DFT results

1. TaCr2 (Fd-3m): DFT (r2SCAN) average volume per atom 13.7 Å³/atom [measured: TaCr2 (P63/mmc): volume = 14.11 Å³/atom (diffraction)]
2. Pt6Ni5Cr (Immm, #71): DFT (r2SCAN) average volume per atom 13.3 Å³/atom